According to r2SCAN, Sc2Pt5In4 [P4/mmm] has a volume of 19 A^3/atom.
At the r2SCAN level, IrS2 [C2/m] shows a volume of 19 A^3/atom. As measured, IrS2 (Pnma) has a volume of 16.54 Å³/atom (diffraction).
At the r2SCAN level, Ba1 Co2 S3 [Cmcm] shows a magnetization M of 0.0 μB per atom.
According to r2SCAN, Ag1 F3 Li1 [P21/c] has a volume of 13 A^3/atom.
According to r2SCAN, Be17 Ta2 [R-3m] has a magnetization M of 0.0 μB per atom.
At the r2SCAN linear response, Monte Carlo level, Fe1 Li1 S2 [I-42d] shows a Néel point calculated by the linear-response method of 985 K.
According to r2SCAN+U, CoCrO2(OH)2 [Fdd2] has a magnetization M of 0.4 μB per atom.
According to r2SCAN, Al2 Ba1 [I41/amd] has a crystal density of 3.46 g cm⁻³, an energy above the convex hull of competing phases of 92 meV per atom, a cohesive energy of 3.28 eV per atom and a density of states at the Fermi energy of 0.52 per eV per atom.
At the r2SCAN level, Li2MnTeSe [R3m] shows a max. atomic moment of 4.34 Bohr magnetons, a μ_0M of 0.00 T and an energy of the lowest non-ferromagnetic order relative to the ferromagnetic state of -48 meV per magnetic atom.
According to r2SCANh, Mg1 N2 Sn1 [Pmc21] has a calculated electronic band gap of 2.1 eV. Measurements on Mg1 N2 Sn1 (alloy, Fm-3m) find a band gap of 2.3 eV.
According to r2SCAN+U, Fe2 Hf1 Lu1 O6 [P21] has a magnetization M of 0.0 μB per atom.
According to r2SCAN, Sr2NiTaO6 [I4/m] has a crystal density of 7.07 g cm⁻³, an energy above the convex hull of competing phases of 28 meV per atom, a cohesive energy of 6.07 eV per atom and a density of states at the Fermi energy of 0.08 per eV per atom.
According to r2SCAN, ScF3 [I-4] has a K_0 of 120 GPa. Experiment gives ScF3 (Pm-3m) a bulk modulus of 61 GPa (290 K, neutron powder diffraction).
According to PBE0, K2LiInF6 [Fm-3m] has a heat of formation of -2.9 eV per atom.
According to r2SCAN, CuMo6Se8 [R-3] has a crystal density of 6.84 g cm⁻³, an energy above the convex hull of competing phases of 62 meV per atom, a cohesive energy of 4.39 eV per atom and a density of states at the Fermi energy of 0.65 per eV per atom.
At the r2SCAN level, Mo2MnB2 [P4/mbm] shows a max. atomic moment of 2.75 Bohr magnetons, a μ_0M of 0.00 T, a magnitude of the spin polarization at the Fermi level of 0.0 % and an energy of the lowest non-ferromagnetic order relative to the ferromagnetic state of -21 meV per magnetic atom.
According to r2SCAN, Ag5SbS4 [Cmc21] has a heat of formation of -0.2 eV per atom.
At the r2SCAN+U level, Ba1 Mn1 O2 [P3121] shows a calculated electronic band gap of 1.9 eV.
According to r2SCAN+U, Na4 Ni1 O6 Ta1 [C2] has a volume of 11 A^3/atom.
At the r2SCAN level, Sc6FeSb2 [P-62m] shows a heat of formation of -0.6 eV per atom.
At the r2SCAN level, Si6 Tc7 U4 [Im-3m] shows a volume of 16 A^3/atom.
According to r2SCAN, Ta3Co8Be3 [Fm-3m] (remark: the magnetic order is undecided) has a magnetization M of 0.0 μB per atom.
At the r2SCAN+rVV10 level, Mo1 Nb1 O4 Rb1 [Pm] (spin polarisation off) shows a G of 57.2 GPa and an E-modulus of 147 GPa.
According to PBE linear response, Monte Carlo, Co2SeS3 [Pm] (transition: Curie) has a Curie temperature from linear response of 358 K.